* Au3RbSe2 (space group P-3m1, #164), uniaxial strain ∥ [0001]: +1.5%, transverse dimensions constant: PBE lowest Γ-point phonon frequency excluding acoustic modes (imaginary reported as negative) 23.73 1/cm, relative permittivity εr (electronic contribution, averaged over directions) 5.551, zero-frequency electronic refractive index (directional average) 2.356, extraordinary minus ordinary refractive index -0.451
* TiHfCSi (space group Pmn2_1, #31): PET-OMAD-S (machine-learned potential) volume per atom 13 Å³/atom
* GeSiO4 (space group Cmmm): PET-OMat-S (machine-learned potential) volume per atom 9 Å³/atom
* MnNiAgGa (space group P4mm): PBE a-axis length 2.856 Å, unit-cell edge length c 6.923 Å, ρ_calc 8.562 g/cm^3, average nearest-neighbor distance ⟨dNN⟩ 2.576 Å
* Cd3ZnSe4 (space group P-43m, #215): AM05 me* 0.06 m_e
* MoTiSe4 (space group P-6m2, #187): PBE+D3(BJ) enthalpy of formation -0.8 eV atom⁻¹
* Ni3CdCs4F12 (space group R-3m, #166), +3.6% equibiaxial strain in (0001): r2SCAN (remark: doubtful) me* 6.51 m_e
* SiGe7 (space group P-43m), -2% biaxial strain in the (110) plane: r2SCAN volume per atom 22 Å³/atom
* hcp Ta (space group P6_3/mmc, #194): PET-OMAD-S (machine-learned potential) volume per atom 18 Å³/atom [experiment: Ta (P-421m): volume = 18.41 Å³/atom (diffraction)]
* FeCdMg2O4 (space group P4/mmm, #123), pressure: 5 GPa: SevenNet-l3i5 (machine-learned potential) volume per atom 12 Å³/atom
* Zr2SrBaO6 (space group Cmcm, #63), +1.6% equibiaxial strain in (001): rigid-ion Morse (force field) strain energy per atom 8.561 meV/atom, average in-plane stress (σxx + σyy)/2 (tensile > 0) 5.818 GPa
* SiSn (space group P63mc): PET-MAD-S 1.6 (machine-learned potential) compression modulus 59 GPa
* ZnCd3Se2Te2 (space group P3m1, #156), uniaxial strain ∥ [0001]: -4.5%: PBEsol strain energy per atom 10.64 meV/atom, uniaxial stress (tension positive) -2.391 GPa
* CaCu5-type LaCo5 (space group P6/mmm): rSCAN volume per atom 15 Å³/atom [experiment: volume = 14.96 Å³/atom (diffraction)]
* TiTa5Al2C4 (space group P3m1), -2.4% uniaxial strain along [11-20]: PET-MAD-S 1.6 (machine-learned potential) volume per atom 13 Å³/atom
* InGaS2 (space group R3m): vdW-DF-cx second-order elastic constant C13 13.49 GPa, second-order elastic constant C33 37.72 GPa, second-order elastic constant C44 12.07 GPa